Calculated properties

Crystal	Symmetry	experimental value	Method	Theoretical band gap [eV]
potassium digermanate (K2Ge2O5)	Cc, monoclinic	-	HSE	4.66
K1 Lu1 Se3 Zn1	Cmcm, orthorhombic	-	HSE	3.12
Cd4 Na1 P3	R-3m, rhombohedral	Cd4 Na1 P3 (R-3m): band gap = 1.0 eV (nanostructure, diffuse reflectance)	r²SCAN	0.39
Rb2Cd3O4	C2/c	-	HSE	2.06
Bi1 O1 Sb1 Sr4	I4mm, tetragonal	-	HSE	1.55
rhombohedral BiAlO3	R3c, rhombohedral	-	HSE	3.96
F1 Li2 Pt1	R-3m, rhombohedral	-	r²SCAN	0.00
As4 Cu1 Ge1 In1 Si1	I-4, tetragonal	-	HSE	0.94
YAlF6	R-3	-	HSE	9.87
Ir2 Li2 Mg1	I4/mmm, tetragonal	-	r2SCAN+rVV10	0.00
C2 O6 Pb1 Sr1	R3m, rhombohedral	-	HSE	4.95
Cl6 Hf1 Hg2	C2/m, monoclinic	-	r2SCAN+rVV10	2.68
K4 S14 Ti3	C2/c, monoclinic	-	r2SCANh	2.13
perovskite potassium trifluorocobaltate(II)	Pm-3m, cubic	-	r2SCAN+U	3.88
LiGaAl	Cmmm	-	GGA-PBEsol	0.00
thallium(I) hexafluoroantimonate (TlSbF6)	R-3, rhombohedral	-	r2SCAN+rVV10	4.72